In the lab, Sr4Fe4O11 (Cmmm) shows an ordered moment of 3.55 μB (orthorhombic oxygen-vacancy-ordered perovskite, powder, for Fe, neutron diffraction). At the r2SCAN+U level, Sr4Fe4O11 [Cmmm] shows a largest site-resolved magnetic moment of 3.71 Bohr magnetons, a volume magnetization μ_0M of 0.00 T, an absolute value of the spin polarization at E_F of 0.0 % and an energy of the lowest non-ferromagnetic order relative to the ferromagnetic state of -62.3 meV per magnetic atom.
At the DFT-r2SCAN level, Ba3Al2Si3 [P-62c, hexagonal] shows an atomic volume of 31.7 Å³/atom.
According to DFT-r2SCAN, Mn5Se6 [R-3m, rhombohedral] has a net magnetic moment μ of 0.27 μ_B/atom.
According to HSEsol, Al2TeS2 [I41md, tetragonal] has a ΔH_f of -1.01 eV atom⁻¹.
Experiment gives NaMnSb (P4/nmm) an ordered moment of 4.08 μB (PbFCl type, for Mn, extrapolated to 0 K). At the r2SCAN+rVV10 level, NaMnSb [P4/nmm, tetragonal] shows a largest site-resolved magnetic moment of 4.14 Bohr magnetons, a volume magnetization μ_0M of 0.00 T and an energy of the lowest non-ferromagnetic order relative to the ferromagnetic state of -338 meV per magnetic atom.
At the r2SCAN+U level, RbCr(C2O4)2·2H2O [C2/m, monoclinic] shows a crystal density of 2.37 g/cm3 and an energy relative to the most stable decomposition products of 46 meV/atom.
According to DFT-r2SCAN, ordered Hg0.8Cd0.2O [C2, monoclinic] has an electronic dielectric permittivity ε_el (r2SCAN meta-GGA) of 5.75.
According to DFT-PBE, Na2Cr2GeO6 [C2] has an atomic volume of 11.3 Å³/atom.
According to DFT-r2SCAN, MnAlSi [P4/nmm, tetragonal] has a theoretical energy band gap of 0.00 eV.
At the r2SCAN+rVV10 level, defect chalcopyrite mercury indium selenide shows a bulk modulus K of 34 GPa.
At the DFT-r2SCAN level, ThMgCo4 [P63mc] shows a largest site-resolved magnetic moment of 1.67 Bohr magnetons, a volume magnetization μ_0M of 0.69 T, an absolute value of the spin polarization at E_F of 32 % and an energy of the lowest non-ferromagnetic order relative to the ferromagnetic state of 15 meV per magnetic atom.
At the r2SCAN+D4 level, NO2 [Cm] shows a ΔH_f of -0.13 eV atom⁻¹.